A neutral vacant F site (site 1 of 2) in AgCu2BiF8 [I-4] (24-atom cell, from the pure elements) was studied in r²SCAN, where its defect formation energy equals 2.91 eV. hexagonal Laves phase ZrV2 was studied in vdW-DF2, where its density of states within about 0.4 eV of the Fermi level equals 1.588 states/eV per atom. Within HSE, the (010) facet of Sc3Cu [Immm] (7.1 Å film) is found to have a calculated band gap of 0.00 eV. Within HSE, a (111) thin film of WMo (about 7 Å thick, with Ta for the outermost W) is found to have a calculated band gap of 0.00 eV. Within vdW-DF-cx, La2ScPd4Sb3 [P-4m2] is found to have a density of states within about 0.4 eV of the Fermi level of 0.532 states/eV per atom. Within MS-B86bl, the (110) facet of PtPS [P2_13] (8.2 Å film) (remark: doubtful: it includes the strain energy of another functional's geometry) is found to have a surface energy of 0.49 J/m². Within r2SCAN+rVV10, the (100) surface of SrRhPdP2 [I-4m2] (4.1 Å film) is found to have a surface energy of 1.06 J/m². Within PET-OMat-S (machine-learned potential), the (100) facet of HfNi2Cu [I4/mmm] (5.6 Å film) is found to have a surface energy of 2.02 J/m². Within HISS, the (110) facet of Co2ZnGe [P4/mmm] (8.0 Å film) is found to have a density of states within about 0.2 eV of the Fermi level of 0.300 states/eV per atom. A substitutional Si impurity at the Ga site (site 3 of 4) in In3Ga4P5As2 [R3m] (1 in 12) was studied in r²SCAN, where its lattice constant a equals 4.051 Å, its lattice constant c equals 69.18 Å, its mean distance from the doped site to its 4 nearest neighbours equals 2.356 Å and its change in volume per atom equals 0.326 %. An atomically thin sheet of epsilon-InSe (1 layer) was studied in optB88-vdW, where its electron affinity equals 4.66 eV. As measured, InSe (layered, R3m) has an electron affinity of 4.45 eV (few layers). A neutral Se vacancy (next to 2 Hf and 1 Ti) in a sheet of HfTiVSe6 (27-atom cell) was studied in r²SCAN (remark: doubtful), where its work function equals 5.57 eV. A neutral Ag-on-K antisite defect in CsKAgSb [P2_1/m] (32-atom cell) was studied in r²SCAN, where its mean outward shift of the defect site's first shell of neighbours equals -0.131 Å and its largest shift of a host atom equals 0.657 Å. Within GW (G0W0 from r2SCAN), reznitskyite (CaMgVO4F) is found to have a calculated widest gap near the Fermi level of 6.915 eV and a calculated gap between filled and empty levels of 6.915 eV. Within WC, a substitutional vanadium impurity at the In site in hexagonal Ni3In (25% V) (remark: doubtful: the average over energy may be far from the value at the Fermi level itself, and can even change the other way) is found to have a density of states within about 0.4 eV of the Fermi level of 1.078 states/eV per atom. Within LDA, Nb2IrPd [P4/mmm] (remark: doubtful: it includes the strain energy of another functional's geometry) is found to have an energy of formation of -0.45 eV per atom. Within r²SCAN, a substitutional Ti impurity at the Zr site in Zr2Zn3Al3 [Pmmm] (1 in 8) is found to have a lattice constant a of 4.035 Å, a lattice constant b of 4.059 Å, a lattice constant c of 8.018 Å, a mean distance from the doped site to its 12 nearest neighbours of 2.806 Å and a change in volume per atom of -1.231 %. Within GGA-PBEsol, the (010) facet of ScRh6Ga5 [Cmmm] (19.2 Å film) is found to have a surface energy of 1.62 J/m². Within r²SCAN, a substitutional Li impurity at the Zr site in zircon-type ZrSiO4 (1 in 6) is found to have a net spin moment of the cell of 3 μB and a largest spin moment on one atom of 0.299 μB. Ag2ZnSiO4 [I-4] was studied in GGA-PBEsol, where its energy of formation equals -1.45 eV per atom. A (11-20) thin film of V3PO7 (about 8 Å thick (on the ordered crystal's own axes), with Mn for the outermost V) was studied in PBEsol+U, where its largest spin moment on one atom equals 4.712 μB. Within vdW-DF2, a neutral vacant C site (site 2 of 2) in Hf6ZrC3N4 [C2/m] (42-atom cell) is found to have a density of states within about 0.4 eV of the Fermi level of 0.249 states/eV per atom. Within r2SCAN+rVV10, rock-salt CoC is found to have a density of states within about 0.4 eV of the Fermi level of 0.768 states/eV per atom. Within PET-OMat-S (machine-learned potential), the (10-10) facet of LiC6 [P6/mmm] (11.2 Å film) is found to have a surface energy of 3.78 J/m².